Simulation summary

At the r²SCAN level, AuTa3 (Cmmm, No. 65) shows an average volume per atom of 17.7 Å³ per atom. Measurements on AuTa3 (Pm-3n) find a volume of 17.78 Å³/atom (diffraction).
At the PET-OMAD-S (machine-learned potential) level, Na2CsP (Pmmn, No. 59) shows an E_f of -0.29 eV per atom.
According to GGA-PBEsol, Cd2BaF6 (Immm, No. 71) has a static k value of 10.6.
According to GGA-PBEsol, Sn2Al3AgCa3 (P-62m, No. 189) (remark: without LO-TO splitting) has an ω_max(Γ) of 286 1/cm.